Computed values

With GLLB-SC, we obtain for cubic CsSnBr3 (-1% isotropic strain within the (110) plane) a theoretical E_gap of 1.00 eV.
Calculations on Ta2NbMoP4 (P3m1) (+4.5% isotropic strain within the (0001) plane) with TPSS yield a theoretical E_gap of 0.00 eV.
With MS2, we obtain for SrNi2As2 (P4/nmm) a theoretical E_gap of 0.00 eV. Measurements on SrNi2As2 (I4/mmm) find a band gap of 0 eV (a metal, no gap).
Calculations on a sheet of In3GaTe4 (+3% biaxial strain in its plane) with HSE06 yield a theoretical E_gap of 1.44 eV.
Calculations on rock-salt SrS (Fm-3m) with HSE06@PBE yield a theoretical E_gap of 3.48 eV. Experiment gives SrS (Fm-3m) a band gap of 4.1 eV.
Calculations on MgCd2ZnTe4 (P3m1) with HSE06@PBE yield a theoretical E_gap of 1.80 eV.
Calculations on In2TeS (R-3m) (under 2 GPa pressure) with PBEsol yield a theoretical E_gap of 0.00 eV.
With r2SCAN0, we obtain for antifluorite Mg2Sn (Fm-3m) (under 8 GPa pressure) a theoretical E_gap of 1.15 eV. When Mg2Sn (antifluorite, Fm-3m) at ambient pressure is measured, the band gap is 0.21 eV (298 K).
With MS2, we obtain for fcc Co (ferromagnetic (111) sheets with alternating magnetization) a theoretical E_gap of 0.00 eV. Measurements on Co (A1, Fm-3m) find a band gap of 0 eV (metallic, no gap).
With PBE+D2, we obtain for B2NP (R3m) a theoretical E_gap of 0.34 eV.
Calculations on WN (P6_3mc) (initial structure: wurtzite) with r2SCAN yield a theoretical E_gap of 0.00 eV.
Calculations on PbZn5S6 (P3m1) with PBE yield a theoretical E_gap of 0.70 eV.
With TPSS, we obtain for a freestanding sheet of InS (-1.5% in-plane uniaxial strain perpendicular to the shortest lattice vector) a theoretical E_gap of 2.25 eV.
Calculations on Cd2VO4 (Fmmm) (lattice fixed to that of Cd2MnO4) with PBEsol yield a theoretical E_gap of 0.00 eV.
With LDA, we obtain for PbCdSeTe (R3m) (under uniaxial strain of -1.6% in the [0001] direction) a theoretical E_gap of 0.00 eV.
With r2SCAN+D3(BJ), we obtain for LiSbO2 (P3m1) (remark: doubtful: it relaxed to a cell whose proportions differ from the given one's by over 8%) a theoretical E_gap of 2.26 eV.
Calculations on InTe (R3m) with PBEsol yield a theoretical E_gap of 0.16 eV. In the lab, InTe (I4/mcm) shows a band gap of 0.22 eV (polycrystal, optical absorption).
Calculations on SnSiO4 (Pmma) (at 4.5 GPa) with HSE06@PBE yield a theoretical E_gap of 4.49 eV.
Calculations on Ga2Al3Sb5 (Cm) with HSE06@PBE yield a theoretical E_gap of 1.19 eV.
Calculations on CdZnSi2O6 (R3) (under uniaxial strain of +3% in the [1-100] direction) with SCAN yield a theoretical E_gap of 3.53 eV.
Calculations on HfTiI8 (P2) (under uniaxial strain of +1% in the [100] direction) with PBE yield a theoretical E_gap of 1.02 eV.
With PBE, we obtain for SnWO5 (Pmma) (-0.8% isotropic strain within the (001) plane) a theoretical E_gap of 0.00 eV.
Calculations on MgZnO2 (R-3m) with RPBE yield a theoretical E_gap of 2.74 eV. As measured, Mg0.5Zn0.5O (alloy) has a band gap of 4.5 eV (film).
Calculations on YSc3In3N7 (R3m) with LDA yield a theoretical E_gap of 0.91 eV.
With WC, we obtain for WMo5 (P2/m) (under uniaxial strain of -1.5% in the [100] direction) a theoretical E_gap of 0.00 eV.
With PBE, we obtain for NbWS2Se2 (Pm) a theoretical E_gap of 0.00 eV.
With HSE06@PBE, we obtain for Cd3HgZn2Te6 (P3m1) (at 1.5 GPa) a theoretical E_gap of 1.08 eV.
With r2SCAN+rVV10, we obtain for PbMgSSe (R3m) (under 6 GPa pressure) a theoretical E_gap of 1.79 eV.
Calculations on Sr2TiSnO6 (I4/m) with mBJ yield a theoretical E_gap of 3.90 eV.
Calculations on AlGa3O6 (R3) (-1.5% isotropic strain within the (0001) plane) with PBEsol yield a theoretical E_gap of 3.18 eV. As measured, Al0.5Ga1.5O3 (alloy, monoclinic beta, C2/m) has a band gap of 5.15 eV (film, XPS energy loss onset).
With PBE, we obtain for NaYbSe2 (R-3m) (remark: doubtful; 4f levels left out) a theoretical E_gap of 1.95 eV. Experimentally, it has a band gap of 1.9 eV (optical absorption).
With PBE+D3(BJ), we obtain for Sn2HfS6 (P-3m1) (-1% biaxial strain in the (0001) plane) a theoretical E_gap of 1.04 eV.